DFT results

With DFT-PBEsol, we obtain for CaF6Ge (space group Fm-3m, #225) a VRH shear modulus G of 26.36 GPa, a polycrystalline Young's modulus (Hill) of 69.61 GPa, a second-order elastic constant C11 of 167.3 GPa, a second-order elastic constant C12 of 13.20 GPa and a second-order elastic constant C44 of 10.28 GPa. With DFT-HSE06, we obtain for Ga2S2Se2Sr (space group Cccm, #66) a calculated band gap of 3.25 eV. Calculations on CHf3N3Ti (space group Pmm2, #25) with DFT-PBEsol yield a cell volume per atom of 11.1 Å³/atom. Calculations on GaAl2N3 (space group Imm2) (+2% biaxial strain in the (001) plane, other dimensions held) with DFT-r2SCAN yield a calculated band gap of 3.54 eV. Experimentally, GaAl2N3 (alloy, P63mc) has a band gap of 4.87 eV (film, optical transmittance and reflectance).